Simulation summary

In₂BiSe in Fddd by HSE06 → cell volume per atom 27.7 Å3/atom
Zr4Ru in P-1 by HSE06 → cell volume per atom 20.7 Å3/atom
Mg₂Nb₂O₇ in C2/m by HSE06 → cell volume per atom 13.5 Å3/atom
BaCaCdAsBi in Cmc2₁ by r2SCAN → cell volume per atom 31.8 Å3/atom
zinc peroxide (ZnO₂) in Pa-3 by WC → cell volume per atom 9.7 Å3/atom
Ta₃Mo in Fm-3m by PET-OMAD-S (machine-learned potential) → cell volume per atom 16.9 Å3/atom
CaRuNiSi₂ in I-4m2 by MACE-MPA-0 (machine-learned potential) → cell volume per atom 16.3 Å3/atom
HfTiMo₂N₂ in Imma by HSE06 → cell volume per atom 12.4 Å3/atom
V₂CdBr₆ in C2/m by HSE06+D3 (remark: not the ground state) → cell volume per atom 27.8 Å3/atom
Rh₅CuAl₄ in P4/mmm by SevenNet-l3i5 (machine-learned potential) → cell volume per atom 13.6 Å3/atom
TaNb₂W₄Cr in C2/m by PBEsol → cell volume per atom 15.8 Å3/atom
RbTlIn₂ICl₃ in Pm by PBEsol → cell volume per atom 35.1 Å3/atom
Au₃GeSb in P-1 by r2SCAN (remark: doubtful) → cell volume per atom 21.6 Å3/atom
LaCO₃F in P-62m by SevenNet-l3i5 (machine-learned potential) → cell volume per atom 12.7 Å3/atom
Eu₂CN₂Cl₂ in C2/m by r2SCAN → cell volume per atom 20.5 Å3/atom; vs measured: volume = 20.79 Å³/atom (diffraction)
BaNi₂Ga₂ in I4/mmm by r²SCAN+rVV10 → cell volume per atom 18.9 Å3/atom
Bi₈TeSe₃S₂ in Pm by GFN1-xTB (tight binding) → cell volume per atom 27.2 Å3/atom
ordered Cd₀.₅Hg₀.₅S in I-42d by HSE06 → cell volume per atom 25.7 Å3/atom
orthorhombic silver thiogallate by HSE06 → cell volume per atom 21.8 Å3/atom; vs measured: AgGaS2 (I-42d): volume = 21.30 Å³/atom (diffraction)
NbMo₂Al₈ in C2/m by SevenNet-0 (machine-learned potential) → cell volume per atom 15.5 Å3/atom
V4Ru4Ni5 in I4/m by PBEsol → cell volume per atom 12.1 Å3/atom
Ca₄Ag₂AuBi in R-3m by SOGGA → cell volume per atom 24.9 Å3/atom
Ba₅CaAs₆ in Amm2 by PET-OMat-S (machine-learned potential) → cell volume per atom 35.3 Å3/atom
Cd5STe2Se2 in Cm by PBEsol → cell volume per atom 23.8 Å3/atom